First-principles data

Formula, Space group, System, Method, Result, expt.
Li2AuSn, F-43m, -, DFT (r2SCAN), volume per atom 17.1 Å³/atom, volume 16.68 Å³/atom (diffraction)
tetragonal Ba2O6TiZr, P4/mmm, -0.5% [001] uniaxial strain, rigid-ion Morse (force field), energy relative to the unstrained structure 0.276 meV/atom; uniaxial normal stress (compression negative) -1.284 GPa, -
Li4RuIrO6, C2, "+2.4% biaxial strain in the (010) plane, other dimensions held", DFT (PBEsol), max. atomic spin moment ms 1.279 Bohr magnetons, -
Ru3Co, Imm2, "+3% uniaxial strain along [010], other dimensions held", DFT (PBEsol), mean nearest-neighbour (NN) spacing 2.611 Å; distance from cobalt to the closest atom in its first coordination shell 2.610 Å; longest Co–neighbour distance in the first coordination sphere 2.662 Å, -